First-principles data

[SevenNet-0 (machine-learned potential)] matlockite-type samarium oxychloride: formation enthalpy = -3.12 eV atom⁻¹ [measured: formation enthalpy -994.9 kJ/mol, or -3.437 eV/atom (powder, average of published experimental values)]